Simulation summary

With r2SCAN meta-GGA, we obtain for SrZnSnBi (I4/mmm, no. 139) a bulk modulus K of 38 GPa.
With HSE06 hybrid DFT, we obtain for calcium fluoride (Pnma, no. 62) a calculated energy gap of 10.02 eV. Experiment gives CaF2 (Fm-3m) a band gap of 11.6 eV.
With HSE06 hybrid DFT, we obtain for BeInGaSnAs$_4$ (I$\bar{4}$, no. 82) a calculated energy gap of 1.20 eV.
Calculations on V$_3$NiB$_5$ (Cmcm, no. 63) with r2SCAN meta-GGA yield a mass per unit volume of 5.88 g/cm³, a cohesion energy of 6.24 eV atom⁻¹ and a density of states at the Fermi level of 0.355 per eV per atom.
Calculations on Sc5As4Te (Immm) with r2SCAN meta-GGA yield a mass per unit volume of 5.04 g/cm³, an energy relative to competing phases of 31 meV atom⁻¹, a cohesion energy of 4.94 eV atom⁻¹ and a density of states at the Fermi level of 0.21 per eV per atom.
With r2SCAN meta-GGA, we obtain for magnesium niobate (P4$_2$/mnm, no. 136) a calculated energy gap of 2.60 eV. Experiment gives MgNb2O6 (Pbcn) an optical gap of 4.2 eV (single crystal, 15 K, optical absorption edge).
With r2SCAN meta-GGA, we obtain for Ta$_2$MoC$_3$ (P6$_3$/mmc, no. 194) a bulk modulus K of 343 GPa.
Calculations on FeCo3B4 (Pmn21) with r2SCAN meta-GGA yield a shear elastic modulus of 148 GPa and an E of 380 GPa.
With r2SCAN meta-GGA, we obtain for LaNb$_7$O$_{19}$ (P1, no. 1) (temperature: 300) a κ$_{ph}$ ∥ c (300 K, BTE, r2SCAN) of 2.15 W/m-K.
Calculations on CaMn$_2$Nb$_3$O$_9$ (P3c1, no. 158) with r2SCAN meta-GGA yield an E$_f$ of -2.59 eV atom⁻¹.
Calculations on MnPdPt$_2$O$_6$ (Cmmm, no. 65) (temperature: 300) with Boltzmann equation in the hybrid HSE06 (remark: without scattering by spins) yield a HSE06-BTE ⟨κ$_l$⟩ at 300 K of 30.77 W/m-K, a lowest principal lattice thermal conductivity (LTC) at 300 K from an HSE06 phonon BTE calculation of 19.66 W/m-K and an anisotropy factor κ$_{lat}$(max)/κ$_{lat}$(min) at T = 300 K from the BTE with the HSE06 hybrid functional of 2.21.
Calculations on MoO3 (R3c) with r2SCAN+U yield a net magnetic moment μ of 0.00 μB/atom.
With HSE06 hybrid DFT, we obtain for LiScWMo$_2$O$_8$ (Cmc2$_1$, no. 36) a V/N of 11.0 Å³ per atom.
Calculations on La$_4$Be$_5$B$_{11}$O$_{27}$F (P1, no. 1) with r2SCAN+rVV10 yield a mass per unit volume of 4.78 g/cm³, an energy relative to competing phases of 16 meV atom⁻¹ and a cohesion energy of 6.91 eV atom⁻¹.
With r2SCAN meta-GGA, we obtain for MgSn$_2$WO$_6$ (R3, no. 146) a bulk modulus K of 28 GPa.
Calculations on Ca4Sc3N5 (R-3m) with r2SCAN meta-GGA yield a V/N of 16.6 Å³ per atom.
Calculations on Mg$_4$P$_6$N$_{12}$Te (I$\bar{4}$3m, no. 217) with Slack's formula on r2SCAN's elastic constants yield a lattice thermal conductivity at 300 K from the Slack model of 8.0 W/m-K.
Calculations on Ti$_3$W$_2$ReSi$_{12}$ (P6$_4$22, no. 181) with r2SCAN meta-GGA yield a bulk modulus K of 196 GPa.
Calculations on PbSn$_3$O$_8$ (P2/m, no. 10) with r2SCAN+rVV10 yield a mass per unit volume of 7.67 g/cm³, an energy relative to competing phases of 12 meV atom⁻¹ and a cohesion energy of 4.73 eV atom⁻¹.
Calculations on MgZrSb$_2$O$_8$ (Immm, no. 71) with r2SCAN meta-GGA yield a mass per unit volume of 5.72 g/cm³, an energy relative to competing phases of 44 meV atom⁻¹ and a cohesion energy of 5.29 eV atom⁻¹.
Calculations on SrMgZn$_2$O$_4$ (Cm, no. 8) with r2SCAN meta-GGA yield a calculated smallest direct band-gap energy E$_g$,dir of 2.29 eV.
With Boltzmann equation in PET-MAD, on a structure that the potential relaxed and DFT didn't, we obtain for HfTa$_4$Ir$_4$AuGaGe$_4$ (I$\bar{4}$, no. 82) (temperature: 300) a directionally averaged lattice contribution to the thermal conductivity at 300 K (MLFF + BTE) of 11.48 W/m-K, a lattice thermal conductivity (LTC) along the highest-LTC direction, MLFF-based BTE, 300 K of 12.20 W/m-K, a smallest principal value of the MLIP-based BTE lattice thermal conductivity tensor at 300 K of 11.12 W/m-K, a lattice thermal conductivity anisotropy ratio κ$_{max}$/κ$_{min}$ at 300 K (BTE, machine-learned potential) of 1.10, a κ$_L$,avg (300 K, isotopically pure, BTE, MLIP) of 11.57 W/m-K and an average phonon linewidth-to-frequency ratio at 300 K from the Boltzmann transport equation with a machine-learned interatomic potential of 0.41 %.
Calculations on half-Heusler LiAuSb with r2SCAN meta-GGA yield an E$_f$ of -0.34 eV atom⁻¹.
With r2SCAN+U, we obtain for HgNi$_3$O$_2$(TeO$_3$)$_2$ (R$\bar{3}$m, no. 166) a calculated energy gap of 2.62 eV.
With r2SCAN meta-GGA, we obtain for CuTa2O6 (P21/c) a V/N of 11.4 Å³ per atom.
Calculations on a (210)-oriented surface of δ-NiIn (ISPIN = 1) with r2SCAN meta-GGA yield a surface energy γ of 1.27 J m-2.
With r2SCAN meta-GGA, we obtain for Ac2O3 (P-3m1) a mass per unit volume of 9.09 g/cm³, an energy relative to competing phases of -464 meV atom⁻¹ and a cohesion energy of 6.71 eV atom⁻¹. Measurements on Ac2O3 (P-3m1) find a density of 9.19 g/cm³ (hexagonal La2O3 type, X-ray diffraction).
With r2SCAN meta-GGA, we obtain for ZnBe$_3$Te$_4$ (Pmn2$_1$, no. 31) a bulk modulus K of 56 GPa.
Calculations on Na3AgAu2Se3 (P21/m) with r2SCANh yield a calculated energy gap of 2.43 eV.
Calculations on PbMg$_4$GeV$_2$O$_{12}$ (I2$_1$2$_1$2$_1$, no. 24) (temperature: 300) with HSE06 hybrid DFT yield a κ$_L$,c (300 K, BTE, HSE06) of 1.65 W/m-K.
With r2SCAN+rVV10, we obtain for LiMgTaO3 (Imm2) an E$_f$ of -2.48 eV atom⁻¹.
Calculations on Nb$_2$FeCo$_3$Sb$_3$ (Imm2, no. 44) with r2SCAN meta-GGA yield a shear elastic modulus of 76 GPa and an E of 196 GPa.